1. KSbF6(001) slab in #225, film 13.6 angstroms in thickness: HSE06@PBE calculated bandgap 7.74 eV
2. MgIn2AlSn2 intermetallic in #72: HSE calculated bandgap 0.00 eV
3. Mn3Rh intermetallic, (111) slab, ~8 Å thick, outermost Mn replaced by Ir: rVV10 calculated bandgap 0.00 eV
4. ordered In0.25Al0.75As0.5P0.5 in #25: GGA-PBEsol calculated bandgap 0.99 eV
5. SrNiSi2, (11-20) film, about 10 Å thick (on the ordered crystal's own axes), with Pd for the outermost Ni: GGA-PBEsol calculated bandgap 0.00 eV
6. HfNb2Ga3 intermetallic in #10: HSE calculated bandgap 0.00 eV
7. Y3PSb2 in I4/mmm, (100) surface, 10.5 Å film: LDA calculated bandgap 0.00 eV
8. CdCaBaPAs(110) slab in #36, film 12.7 angstroms in thickness: r²SCAN calculated bandgap 1.15 eV
9. SrMoO4 (strontium molybdenum oxide) in #141: HSE calculated bandgap 5.55 eV
10. Ba4SnGeP4 in P21: r²SCAN calculated bandgap 0.68 eV
11. Co3RhPt2Al8 in Cm: TM calculated bandgap 0.00 eV
12. AlIn5P4Sb2 in #6: HSE calculated bandgap 0.43 eV
13. ordered Sr2Si0.5Ge0.5O4 in #65: r²SCAN calculated bandgap 4.06 eV
14. Cs2AuCdO (cesium gold cadmium oxide) in #11, (010) surface, film 9.7 angstroms in thickness: HSEsol calculated bandgap 0.75 eV
15. NbCoB2 in Pnma: GGA-PBEsol calculated bandgap 0.00 eV
16. AgCu2Sn4 intermetallic in #166, (10-11) surface, film 11.2 angstroms in thickness: SOGGA calculated bandgap 0.00 eV
17. Co2Pt4CuAl intermetallic in #8: HSE calculated bandgap 0.00 eV
18. Au2Cu8Si in C2/m, (100) surface, 12.7 Å film: LDA calculated bandgap 0.00 eV
19. LaIr2Al3 intermetallic in #63, (110) surface, film 18.5 angstroms in thickness: HSE12 calculated bandgap 0.00 eV
20. Hf3PtAl3Ge2 (hafnium platinum aluminum germanide) in #189: r²SCAN calculated bandgap 0.00 eV
21. Sr2Sc2O5 (strontium scandium oxide) in #12: r²SCAN+rVV10 calculated bandgap 3.95 eV
22. B11 AgTi(101) slab in #129, film 10.8 angstroms in thickness: HISS calculated bandgap 0.00 eV
23. CaRhSi in P4/nmm: HISS calculated bandgap 0.00 eV
24. ordered Zr0.75Ti0.25As(11-20) slab in #156, film 7.5 angstroms in thickness: r²SCAN calculated bandgap 0.00 eV
25. RbK2I3 (rubidium potassium iodide) in #71, (100) surface, film 10.0 angstroms in thickness: HSE calculated bandgap 4.39 eV
26. Ta3Mo4 intermetallic in #139: r²SCAN calculated bandgap 0.00 eV
27. MgTi5N6 in C2/m, (010) surface, 8.9 Å film: HSE calculated bandgap 0.00 eV
28. EuPd3 intermetallic, (111) slab, ~7 Å thick, outermost Eu replaced by Sc: HSE calculated bandgap 0.00 eV
29. Ta3Te2 (tantalum telluride) in #139, nanosheet, N = 2 layers: rev-vdW-DF2 calculated bandgap 0.00 eV
30. Nb3Se12I in P4/mnc: HISS (remark: doubtful: the cell's symmetry or starting geometry may have kept it from a lower structure) calculated bandgap 0.88 eV [measured: optical gap = 0.5 eV (optical conductivity edge)]
31. IrGe (iridium germanide) in #198: SG4 calculated bandgap 0.00 eV [measured: IrGe (phase not stated): band gap = 0 eV (a metal, no gap)]
32. InSeF in C2/m: HSEsol calculated bandgap 2.06 eV